{"formula": "MgZnIn4O8", "sg": "F-43m", "xc": "MACE-MPA-0 (machine-learned potential)", "wavenumber of the lowest-lying optical phonon at the Brillouin zone centre (negative if imaginary) [cm^-1]": 74.51}
{"formula": "SbZn2", "sg": "P4/nmm, no. 129", "xc": "PET-OMat-S (machine-learned potential)", "volume [A^3/atom]": 20}
{"formula": "ordered AlSb0.25As0.75", "sg": "P-43m, no. 215", "xc": "r2SCAN meta-GGA", "calculated minimum direct band gap [eV]": 1.106}
{"formula": "MoS4V", "sg": "P-6m2, no. 187", "xc": "DFT-LDA", "DOS within ~0.2 eV of E_F [states/eV per atom]": 0.458, "spin polarization ratio near the Fermi energy [%]": -18.85, "max. atomic spin moment m_s [Bohr magnetons]": 0.334}
{"formula": "O7Pb3Zr2", "sg": "I4/mmm, no. 139", "case": "external pressure of 12 GPa", "xc": "HSE06 hybrid DFT", "calculated minimum direct band gap [eV]": 2.994}
{"formula": "BiO4Ta", "sg": "Cmc21, no. 36", "case": "uniaxially strained by +1.5% along [100]", "xc": "HSE06@PBE", "calculated minimum direct band gap [eV]": 4.644, "measured": "unstrained BiO4Ta (P-1): band gap 2.77 eV (powder, UV-visible diffuse reflectance)"}
{"formula": "Mg3ZnSi2O8", "sg": "R-3m", "xc": "PBEsol+D3(BJ)", "electron effective mass m* [m_e]": 0.36}
{"formula": "Bi2O3", "sg": "R-3c, no. 167", "case": "same cell size and shape as Cr2O3", "xc": "DFT-LDA", "calculated VBM–CBM gap [eV]": 0.0, "measured": "unstrained Bi2O3 (α, monoclinic, P21/c): band gap 2.8 eV"}